DFT results

Compound  Symmetry  Method  Average volume per atom [Å^3/atom]  experiment
tetragonal Mo1 N1 Ta1  #129  DFT-PBE  12.5  volume = 12.34 Å³/atom (diffraction)
triclinic K5 Li15 O21 Si5  #1  DFT (r2SCAN)  10.9  -
Heusler Ru₂TiSn  #225  r2SCAN+rVV10  15.2  -
orthorhombic Fe1 O4 Rb3  #42  r2SCAN+U  19.6  -